Computed values

rock-salt magnesium selenide in #225, -2.25% [111] uniaxial strain by GLLB-SC → calculated smallest valence-to-conduction band gap at the same k-point 4.418 eV; vs measured: unstrained MgSe (zinc blende, F-43m): band gap = 4.05 eV (300 K)
PSeTa in #71 by PBEsol → E_form -0.8 eV per atom
PdTa₃Zn₂ in #123 by HSE06 → average DOS within approximately ±0.4 eV of the Fermi level 0.645 states/eV per atom
tetragonal perovskite potassium niobium oxide by r²SCAN → atomic volume 13 A^3/atom; vs measured: volume = 12.98 Å³/atom (diffraction)
MgSnTe₂ in #166, at 1 gigapascals by HSE06 → calculated bandgap 0.0 eV
MnRh in Pm-3m by r²SCAN (remark: not the ground state) → magnetic moment per atom 0.0 Bohr magnetons per atom
C₄TaV₂W in #25 by HSE06 → atomic volume 10 A^3/atom
Ba₂IrNiO₆ in #225, biaxially strained by +2% in the (001) plane by PBEsol (remark: doubtful: two programs disagree under PBEsol) → average DOS within approximately ±0.2 eV of the Fermi level 0.351 states/eV per atom, E(ε) − E(0) 6.375 meV atom⁻¹, direction-averaged in-plane stress σip (positive for tension) 3.672 GPa
CdIn₃Rh₂ in #69 by PBEsol → average DOS within approximately ±0.2 eV of the Fermi level 0.477 states/eV per atom
GaKTe₂ in #140 by PBEsol (remark: doubtful) → mean electronic dielectric constant ε∞ 8.218, directionally averaged long-wavelength refractive index 2.867
AgAuCdS₄Si in #82 by r2SCAN+SOC → E_form -0.5 eV per atom
Li2ZnSiTe4 in I-42m by BLYP+D3(BJ)-ATM → E_form -0.5 eV per atom
Ba₂FeO₆Ti in #225 by PBEsol (remark: doubtful) → vL (polycrystal) 7.077 km/s, transverse sound velocity vt of the polycrystalline aggregate 4.145 km/s, θD from elastic constants 600.1 K
Ga₄MgO₈Zn in #160 by PBEsol → lowest ω_opt(Γ) (< 0 if imaginary) 128.0 cm^-1, mean electronic dielectric constant ε∞ 4.145, isotropic average of the lattice thermal conductivity tensor at 300 K 18.59 W m-1 K-1, lattice thermal conductivity κ⊥ (normal to c) at 300 K 18.87 W m-1 K-1, κL,c(300 K) 18.03 W m-1 K-1, κl,avg (300 K, no isotope scattering) 18.84 W m-1 K-1; vs measured: Zn0.5Mg0.5Ga2O4 (alloy, spinel, Fd-3m): thermal conductivity = 10.34 W/(m K) (single crystal, 298 K)
B₂BaO₆Sn in #148, biaxially strained by -1.5% in the (0001) plane by HSE06 → calculated smallest valence-to-conduction band gap at the same k-point 6.138 eV
Ca₂NiPdZn in #44, at 5 gigapascals by r2SCAN-L → average DOS within approximately ±0.2 eV of the Fermi level 0.456 states/eV per atom
FH₃K₂Mg in #71, at 4.5 gigapascals by HSE06+BSE → binding energy E_bind of the lowest momentum-direct exciton 0.796 eV, energy of the lowest optically active exciton 4.492 eV, index of refraction n at a wavelength of 589 nm accounting for electron-hole attraction 1.881
GeSc₂ in #129 by PET-MAD-S 1.6 (machine-learned potential) → bulk modulus K 74 GPa
ClI₂Li₃ in #44, biaxially strained by -0.75% in the (001) plane by PBEsol (remark: without LO-TO splitting) → highest Γ-point phonon frequency 364 cm^-1
AgInTe2 in I-42d, at 1.5 GPa by r²SCAN → atomic volume 33 A^3/atom; vs measured: AgInTe2 (I-42d) at ambient pressure: volume = 33.02 Å³/atom (diffraction)
ordered CdS₀.₇₅Te₀.₂₅ in #6 by r²SCAN → E_form -0.7 eV per atom
MgN₄Zr₃ in #139 by PBEsol → E_form -1.7 eV per atom
Mg₃Pt₄Zr in #229 by PBEsol → calculated bandgap 0.0 eV
AuCuO₄Sc₂ in #187, at 4 gigapascals by LDA → calculated smallest valence-to-conduction band gap at the same k-point 1.992 eV